First-principles data

* RuCuAl4, thin film exposing the (100) face, around 12 angstroms thick, outermost aluminum swapped out for gallium: r²SCAN calculated band gap 0.00 eV
* KFeCl4 (P2_1/c), (001)-oriented surface, film thickness 4.9 Å: HSE06 calculated band gap 3.90 eV
* HoFe3C2 (P6/mmm): HSE06 calculated band gap 0.00 eV
* La3Cu (Pnma): r²SCAN+SOC calculated band gap 0.00 eV
* MgNi2In4 (R-3m): HSE06 calculated band gap 0.00 eV
* Ga2AlTe4 (I-42m): HISS+SOC calculated band gap 0.00 eV
* InGeGaTe3 (P3m1), (11-20)-oriented surface, film thickness 6.3 Å: WC (remark: doubtful: the gap is so narrow that the bands may be crossed or inverted) calculated band gap 0.09 eV
* Au2Al (Fm-3m), (110)-oriented surface, film thickness 12.7 Å: HSE06 calculated band gap 0.00 eV [experiment: bulk Au2Al (phase not stated): band gap 0 eV (metallic, no gap)]
* In6Al2Sb5PAs2 (Imm2): SCAN0 calculated band gap 1.12 eV
* CoNiCu2 (C2/m): r²SCAN calculated band gap 0.00 eV
* GdPtP (P-6m2), (11-20) surface, 4.1 Å film: HSE06 calculated band gap 0.00 eV
* Cu2ZnGeSe4 (I-4): HSE06 calculated band gap 1.08 eV [experiment: band gap 1.38 eV (powder, diffuse reflectance)]
* TiZnBi, thin film exposing the (001) face, film thickness ca. 14 Å, Miller indices {001} in the underlying tetragonal lattice, As substitution at the outermost Bi positions: HSE03+SOC calculated band gap 0.00 eV
* Ir4Cd3Si (Fmmm): LDA calculated band gap 0.00 eV
* LaMoN3 (P2_1/m): r²SCAN0 calculated band gap 3.29 eV
* Hf2SiGeO8 (I-4m2): DD-r²SCANH calculated band gap 8.08 eV
* Nb2CN (P-6m2), (11-20)-oriented surface, film thickness 7.5 Å: HSE06 calculated band gap 0.00 eV
* InAlSbAs (P3m1), (11-20)-oriented surface, film thickness 17.3 Å: HISS calculated band gap 1.44 eV
* Cr3Si4 (I4/mmm), (110)-oriented surface, film thickness 10.7 Å: LDA calculated band gap 0.00 eV
* InAl4P4As (Imm2), (100)-oriented surface, film thickness 7.9 Å: HSEsol+SOC calculated band gap 1.81 eV
* MgAg3Ga3, thin film exposing the (10-11) face, ~13 Å thick, indexed on the ordered crystal's axes, outermost Ag replaced by Zn: HSE06 calculated band gap 0.00 eV
* KHSe3 (P-1), (100)-oriented surface, film thickness 6.3 Å: HISS calculated band gap 2.37 eV
* LaRu2SiAs (I4mm), (100)-oriented surface, film thickness 8.4 Å: HSE06 calculated band gap 0.00 eV
* CuAuAg7 (P312): HISS calculated band gap 0.00 eV
* RbFeO6I (P312), (11-20)-oriented surface, film thickness 10.1 Å: r²SCAN (remark: doubtful) calculated band gap 0.53 eV
* Y4Ag2InGa (R-3m): PBEsol calculated band gap 0.00 eV
* SrCaSn, (110) film, about 11 Å thick: r²SCAN calculated band gap 0.73 eV
* ordered Pt3Al0.5In0.5 (Fm-3m): HSE06 calculated band gap 0.00 eV
* HfZrBi (I4mm), (110)-oriented surface, film thickness 13.2 Å: r²SCAN+SOC calculated band gap 0.00 eV
* CaZn2GaAl (I-4m2), (100) surface, 6.1 Å film: r²SCAN calculated band gap 0.00 eV
* Pb4SnSe2Te3 (Imm2): HSE06 calculated band gap 0.77 eV
* Ru2NiCuAl4 (I4mm), (100) surface, 6.0 Å film: r²SCAN calculated band gap 0.00 eV